Computed values

## Na₂Ni₂CS in P4mm, No. 99, (001) in-plane biaxial strain of -2%
DFT (PBEsol) results
lattice constant a: 3.482 Å
lattice constant c: 8.320 Å
density: 3.414 g/cm³
mean distance to the nearest neighbour: 2.281 Å
shortest distance from S to its first shell of neighbours: 2.326 Å
longest distance from S to its first shell of neighbours: 2.326 Å

## Pb₂HfSnO₆ in P4/m, No. 83
DFT (PBEsol) results
lattice constant a: 5.716 Å
lattice constant c: 4.161 Å
density: 9.862 g/cm³
mean distance to the nearest neighbour: 2.175 Å

## Pt3PdSi4 in Pm
DFT (PBEsol) results
lattice constant a: 5.558 Å
lattice constant b: 3.578 Å
lattice constant c: 5.955 Å
density: 11.27 g/cm³
mean distance to the nearest neighbour: 2.422 Å
β of the conventional cell: 90.11 °

## ilmenite-type ZnSnO₃ in R3̄, No. 148, (0001) in-plane biaxial strain of +2%
DFT (PBEsol) results
lattice constant a: 5.422 Å
lattice constant c: 13.79 Å
density: 6.588 g/cm³
mean distance to the nearest neighbour: 2.050 Å
shortest distance from Zn to its first shell of neighbours: 2.045 Å
longest distance from Zn to its first shell of neighbours: 2.323 Å
experimental value: unstrained ZnSnO3 (R-3): a = 5.284, c = 14.091 Å (powder, X-ray diffraction)